DFT results

| formula | space group | system | functional | remark | result | measured |
|---|---|---|---|---|---|---|
| Ba3La4O9 | R-3 | - | r²SCAN+rVV10 | - | energy of formation -3.31 eV per atom | - |
| AgBS2 | C2/c | - | HSE06 hybrid DFT | doubtful: it relaxed to a cell whose proportions differ from the given one's by over 8% | calculated band gap 2.86 eV | - |
| CsRb2TaSe4 | I-42m | on the lattice of CsRb2TaPo4 | r2SCAN meta-GGA | without LO-TO splitting | top optical phonon 262 cm⁻¹ | - |
| ordered Sc0.25In0.25Ga0.5N | C2/m | - | B3PW91 | - | calculated band gap 2.95 eV | - |
| NbO4Tl3 | Imm2 | under 6 GPa | MACE-MPA-0 (machine-learned potential) | - | volume 18.9 Å³ per atom | - |
| As4Se3 | R-3m | under 1.5 GPa | rVV10 | without LO-TO splitting | top optical phonon 256 cm⁻¹ | - |
| Na3VS2Se2 | Cmm2 | - | PET-MAD-S 1.6 (machine-learned potential) | - | shear modulus (Hill average) 4.30 GPa; Young's modulus (Hill average) 11.24 GPa; highest zone-centre vibration of the computed cell 479.4 cm⁻¹; Poisson's ratio (Hill average) 0.308; longitudinal speed of sound in a polycrystal 2.987 km/s; transverse speed of sound in a polycrystal 1.574 km/s | - |
| C5HfMo2Si2 | P3m1 | in the TiMo2Si2C5 lattice | MACE-MPA-0 (machine-learned potential) | - | lowest optical phonon at the zone centre (negative if imaginary) -76.89 cm⁻¹ | - |
| Al2As2BP | P3m1 | - | mBJ | - | hole mass (harmonic mean over directions) 0.315 m_e | - |
| Ge3SSe2Y6 | C2/m | +1.5% equibiaxial strain in (001), other strain components zero | r2SCAN meta-GGA | - | density of states within about 0.4 eV of the Fermi level 0.198 states/eV per atom; energy relative to the unstrained cell 5.624 meV/atom; mean in-plane stress, positive in tension 2.417 GPa | - |
| ordered Sn0.25Si0.75 | P-4m2 | - | DFT (PBEsol) | - | volume 23.2 Å³ per atom | - |
| AlInO4Zn | Imma | - | r²SCAN+D4 | - | highest zone-centre vibration of the computed cell 676.1 cm⁻¹; energy of mixing from ZnAl2O4 and ZnIn2O4 in the Fd-3m structure 72.04 meV/atom | - |
| Br2Cs2I2Pt | Pmm2 | - | DFT (PBEsol) | doubtful | hole mass (harmonic mean over directions) 2.855 m_e | - |
| AlAsB2P2 | Imm2 | +0.5% (100) biaxial strain | DFT (PBEsol) | - | energy relative to the unstrained cell 0.670 meV/atom; mean in-plane stress, positive in tension 1.491 GPa | - |
| GeHfO8Zr2 | C2/m | - | r2SCAN meta-GGA | without LO-TO splitting | top optical phonon 802 cm⁻¹ | - |
| As2BaGeO8 | C2/m | - | r2SCAN meta-GGA | - | static permittivity 10.0 | - |
| ordered MgS0.5Se0.5 | P-4m2 | - | DFT (PBEsol) | - | calculated band gap 2.71 eV | - |
| fcc Ag | - | - | r2SCAN meta-GGA | - | density of states within about 0.2 eV of the Fermi level 0.257 states/eV per atom; mean Fermi velocity 14.73 10⁵ m/s; Drude plasma energy (mean over directions) 9.333 eV; resistivity times mean free path, ρλ (mean over directions) 8.500 10⁻¹⁶ Ω m² | plasma energy = 9.2 eV (Drude fit with constant interband permittivity) |
| C2N3Zr5 | P-6m2 | - | WC | - | volume 12.7 Å³ per atom | - |
| ordered AgIn0.5Ga0.5Se2 | I-42m | - | r2SCAN meta-GGA | - | lowest optical phonon at the zone centre (negative if imaginary) 33.82 cm⁻¹ | - |
| V2W3 | R-3m | - | HSE06 hybrid DFT | - | elastic constant C33 331.5 GPa; elastic constant C44 119.0 GPa; Poisson's ratio (Hill average) 0.346; longitudinal speed of sound in a polycrystal 5.236 km/s; transverse speed of sound in a polycrystal 2.542 km/s; elastic Debye temperature 347.5 K | - |
| Cu2Pt | Fm-3m | in the PtAl2 lattice | r2SCAN meta-GGA | without LO-TO splitting | top optical phonon 160 cm⁻¹ | - |
| CGeSn2 | P63mc | -2.4% (10-10) biaxial strain | r2SCAN meta-GGA | - | lattice constant c 12.90 Å; density 6.262 g/cm³; mean distance to the nearest neighbour 2.302 Å; shortest distance from Ge to its first shell of neighbours 2.510 Å; longest distance from Ge to its first shell of neighbours 2.579 Å; strain normal to the (10-10) plane 1.791 % | - |
| Si | Cmmm | - | AM05 | - | volume 14.6 Å³ per atom | Si (Fd-3m): volume = 20.02 Å³/atom (298 K, diffraction) |
| MgCd2Be2Te5 | I-4m2 | - | PET-MAD-S 1.6 (machine-learned potential) | without LO-TO splitting | top optical phonon 451 cm⁻¹ | - |
| Bi2O8SbV | I-4 | - | r²SCAN+D3(BJ)-ATM | - | mean electronic relative permittivity 5.899; long-wavelength refractive index (mean over directions) 2.429; birefringence (extraordinary less ordinary index) -0.100 | - |
| CuF6Ge | P-1 | - | WC | - | net moment 0.12 μB per atom | - |
| CHfNTi | Pmma | - | DFT (PBEsol) | without LO-TO splitting | top optical phonon 734 cm⁻¹ | - |
| In2GaAl2As5 | I-4m2 | - | DFT (PBEsol) | - | hole mass (harmonic mean over directions) 0.093 m_e; shear modulus (Hill average) 33.88 GPa; Young's modulus (Hill average) 86.47 GPa; elastic constant C11 116.8 GPa; elastic constant C12 27.47 GPa | - |
| C2N6SiY2 | C2/m | - | DFT (PBEsol) | - | volume 13.0 Å³ per atom | - |
| B2NP | Pmc21 | - | r2SCAN meta-GGA | without LO-TO splitting | top optical phonon 960 cm⁻¹ | - |
| Ba3Lu4O9 | R32 | - | HSE06 hybrid DFT | - | calculated smallest direct gap 4.701 eV | Ba3Lu4O9 (R3): band gap = 5.64 eV (powder, diffuse reflectance) |